compound  space group  theory  V/N [Å³/atom]  lab value
CuPdAu7  P312  rMS-RPBEl  16.3  -
Cs2KRbTe4Se2  Cm  PBEsol  38.6  -
α-Zr2N2S  -  PBEsol  14.2  volume 14.43 Å³/atom (diffraction)
In3As2P  Cmc21  GFN1-xTB (tight binding)  27.5  -
AgAlTe2  Pmn2_1  PBEsol  30.2  AgAlTe2 (I-42d): volume 29.31 Å³/atom (diffraction)
IrPdNi4Ge4Si2  I4mm  MACE-MPA-0 (machine-learned potential)  14.0  -
Hg3CdSeSTe2  Pm  PET-OMat-S (machine-learned potential)  32.6  -
W2PtAl3  R-3m  MACE-MPA-0 (machine-learned potential)  14.4  -
LaInOSe2  P4/nmm  MACE-MPA-0 (machine-learned potential)  23.2  -
Al2Ga3N3As2  C2  PBEsol  14.9  -
Ba4Hg2As3P  Cm  MACE-MPA-0 (machine-learned potential)  33.0  -
Na2PtS2  Cmc2_1  r2SCAN+rVV10  19.6  -
Hf3IrAl3Si2  P-62m  PBEsol  16.3  -
Zr8OsRu  P-1  PBEsol  20.0  -
YNp3H8  Pm-3m  LDA  11.1  -
PbZnSeTe  P2/m  r²SCAN  26.4  -
BaLa2Co  P-3m1  AM05  33.9  -
CrAl3  P63/mmc  LDA  13.8  -
W4Te5S3  Cm  optPBE-vdW  24.1  -
Al2B4SbPAs4  Cm  PET-OMAD-S (machine-learned potential)  16.6  -
BaSrNiH4  Cmcm  r²SCAN  15.8  -
HfZr5Ga2O2  Amm2  PBEsol  16.4  -
InAl2P2As  Imm2  r2SCAN+SOC  22.9  -
Sr3CaZn2  P4/mmm  PET-OMat-S (machine-learned potential)  36.0  -